Simulation summary

formula  symmetry  case  functional  remark  result  expt.
Ca2Mn2SiO7  P21  -  DFT (r2SCAN)  -  maximum spin magnetic moment on a single atom 3.660 μ_B  -
GeSiN2O  Cm  ε_[100] = -1%, uniaxial  DFT (PBE)  -  lattice parameter a 5.617 angstrom; lattice constant b 9.192 angstrom; c-axis lattice parameter 5.037 angstrom; crystallographic density Dx 3.696 g cm⁻³; mean nearest-neighbour distance 1.720 angstrom; minimum first-shell distance around N 1.725 angstrom  -
wurtzite AlSb  P63mc  -  PBE+D3(BJ)  -  calculated bandgap 1.05 eV  AlSb (phase not stated): band gap = 1.6 eV (indirect, conduction minimum at X)
ordered AlP0.75As0.25  Cm  ε_[010] = -2.4%, uniaxial  revPBE  -  me* 0.33 mₑ  -
AuCuSnBi  P3m1  -  WC  -  N(E) within ~0.2 eV of EF 0.452 states/eV per atom; average electron speed at the Fermi level 7.729 10⁵ m/s  -
ordered Hf0.5Zr0.25Ti0.25O2  P-42m  -  DFT (PBEsol)  -  formation energy from the elements -3.50 eV per atom  -
Sr2TiN2F2  I4/mmm  -  SevenNet-0 (machine-learned potential)  without LO-TO splitting  maximum zone-center phonon frequency (no LO-TO splitting) 438 cm^-1  -
BaSr2Ti3O9  P-3m1  -  mBJ  -  calculated bandgap 2.79 eV  -
anatase HfO2  -  (001)-plane biaxial strain: +0.5%  MACE-MPA-0+D3(BJ) (machine-learned potential)  -  mean atomic volume 14.1 Å3/atom  unstrained HfO2 (P21/c): volume = 11.53 Å³/atom (diffraction)
ordered Ga1.5Al0.5O3  R3  (0001)-plane biaxial strain: -1%  AM05  -  calculated minimum direct band gap 3.320 eV  Ga1.5Al0.5O3 (alloy, monoclinic beta, C2/m): band gap = 5.15 eV (film, XPS energy loss onset)
Ba4InNbO8  C2/m  -  DFT (r2SCAN)  -  calculated bandgap 2.87 eV  -
RhGe  Pm-3m  +6.75% shear strain between [110] and [001]  SCAN  -  calculated bandgap 0.00 eV  unstrained RhGe (P213): band gap = 0 eV (a metal, no gap)